{"formula": "TaCr4Al3", "sg": "P4/mmm, #123", "xc": "r2SCAN meta-GGA", "K0 [GPa]": 137}
{"formula": "V2CrFe", "sg": "Fm-3m, #225", "case": "constrained to the V2MoFe lattice", "xc": "DFT (PBEsol)", "K0 [GPa]": 172}
{"formula": "Hg7S2Te5", "sg": "R3m", "xc": "MACE-MPA-0 (machine-learned potential)", "K0 [GPa]": 37}
{"formula": "Ti2CoPd", "sg": "P4/mmm, #123", "xc": "EAM (force field)", "K0 [GPa]": 136}
{"formula": "Hf8Ru3Zn", "sg": "P4/mmm, #123", "xc": "DFT (PBEsol)", "K0 [GPa]": 149}
{"formula": "Sc2Co3Fe", "sg": "P63/mmc, #194", "xc": "r2SCAN meta-GGA", "remark": "doubtful", "K0 [GPa]": 136}
{"formula": "Sr3Bi2O4Te2", "sg": "R-3m, #166", "xc": "HSE06+D3(BJ)", "K0 [GPa]": 64}
{"formula": "LiY2Cu2", "sg": "P4/mbm, #127", "xc": "DFT (PBEsol)", "K0 [GPa]": 59}
{"formula": "TaNbW6", "sg": "Cmmm", "xc": "HSE06 hybrid DFT", "K0 [GPa]": 296}
{"formula": "RbLiZnTe2", "sg": "I-4m2, #119", "case": "constrained to the KLiZnTe2 lattice", "xc": "PET-OMAD-S (machine-learned potential)", "K0 [GPa]": 27}
{"formula": "WTa3Co7Cu", "sg": "P3m1, #156", "xc": "EAM (force field)", "K0 [GPa]": 195}
{"formula": "B2 AgLa", "measured": "bulk modulus = 48.9 GPa (270 K, from measured elastic constants)", "xc": "r2SCAN meta-GGA", "K0 [GPa]": 55}
{"formula": "Pb7SnSe8", "sg": "Fm-3m", "xc": "DFT (PBEsol)", "K0 [GPa]": 54}
{"formula": "MnFe2PdCo2", "sg": "P4mm, #99", "xc": "r2SCAN meta-GGA", "K0 [GPa]": 172}
{"formula": "Ag2AuIn4", "sg": "C2/m, #12", "xc": "DFT (PBEsol)", "K0 [GPa]": 57}
{"formula": "MnInAl2", "sg": "I4/mmm, #139", "xc": "MACE-MPA-0 (machine-learned potential)", "K0 [GPa]": 67}